Simulation summary

Calculations on In4SbBi3 (P-43m, no. 215) with HSE12s yield a volume of 37.4 Å³/atom.
With SevenNet-l3i5 (machine-learned potential), we obtain for HfTiNbZn (P4mm, no. 99) a volume of 18.1 Å³/atom.
With HISS+SOC, we obtain for BaSr2Ca2O5 (C2/m, no. 12) a volume of 16.4 Å³/atom.
Calculations on PbS2 (Pnnm) with DFT (PBEsol) yield a volume of 27.3 Å³/atom.
With r2SCAN meta-GGA, we obtain for Cs2Sn2Cl5I (Amm2, no. 38) ((001) in-plane biaxial strain of -1%) a volume of 37.1 Å³/atom.
With DFT (PBEsol), we obtain for Ba3SrGa4Si4 (P-6m2, no. 187) ([0001] axis strained uniaxially by -2.25%) a volume of 24.8 Å³/atom.
With DFT (PBEsol), we obtain for Rb3LuCl6 (R-3, no. 148) a volume of 33.8 Å³/atom.
With HSE06 hybrid DFT, we obtain for TaRh2 (P63/mmc) a volume of 15.0 Å³/atom.
With MS2, we obtain for LaPd2In (R-3m, no. 166) a volume of 21.8 Å³/atom. Experiment gives LaPd2In (P63/mmc) a volume of 21.84 Å³/atom (293 K, diffraction).
With PBEsol+D3(BJ), we obtain for Si4C3Ge (P-43m, no. 215) ((001) in-plane biaxial strain of +1.5%) a volume of 12.7 Å³/atom.
With MACE-MPA-0+D3(BJ) (machine-learned potential), we obtain for Rb2NaAgTiSe4 (C222) a volume of 30.3 Å³/atom.
Calculations on ScIr2CuB2 (Cmmm, no. 65) with r2SCAN meta-GGA yield a volume of 12.4 Å³/atom.